With r2SCAN, we obtain for ThTc3B2 (P6/mmm) a volume of 14.1 A^3/atom.
With HSE06, we obtain for TlSrPb2SnV3O12 (P-1) a volume of 17.6 A^3/atom.
With r2SCAN, we obtain for Fe2HfAl (Fm-3m) a volume of 14.3 A^3/atom.
With r2SCAN+rVV10, we obtain for K3LiCaCl6 (R-3c) a volume of 26.3 A^3/atom.
Calculations on Pt3Tl2 (P6_3/mmc) with r2SCAN yield a volume of 24.0 A^3/atom.
Calculations on Ac49Ru (R-3m) with PBEsol yield a volume of 41.2 A^3/atom.
Calculations on HfTi2Al (I4/mmm) with r2SCAN yield a volume of 17.9 A^3/atom.
Calculations on verneite (Na2Ca3Al2F14) with r2SCAN yield a volume of 12.6 A^3/atom. In experiments on it, the volume is 12.85 Å³/atom (diffraction).
Calculations on TlGaO2(OH)2 (Pmn2_1) with HSE06+D3 yield a volume of 9.3 A^3/atom.
Calculations on La3AlBr3 (I4_132) with r2SCAN+rVV10 yield a volume of 33.3 A^3/atom.
With r2SCAN, we obtain for LaAcP2 (R-3m) a volume of 29.7 A^3/atom.
Calculations on Ti2RuAl (Fm-3m) with r2SCAN yield a volume of 15.1 A^3/atom.